Formula	Space group	Theory	Remark	Result	measured
Li2ZnGeSe4	Pc	G0W0 with the Bethe-Salpeter equation (from r2SCAN)	estimated for the indirect exciton, with the direct one at 3.25 eV	calculated G0W0+BSE optical gap 3.17 eV	band gap 2.5 eV (powder, diffuse reflectance)
orthorhombic GeOS	Cmc21	r2SCAN, of the electrons alone	-	birefringence 0.433; real part of the refractive index 2.031	-
trigonal Bi4SnS7	P-3m1	r2SCAN+rVV10	-	net magnetization 0.00 μB per atom	-
LaPaO4	R-3m	r2SCAN	-	high-frequency dielectric constant 5.02; lowest zone-centre optical mode frequency 108 cm^-1; maximum phonon frequency ω_max at Γ (with NAC) 633 cm^-1; mean polar phonon frequency 260 cm^-1	-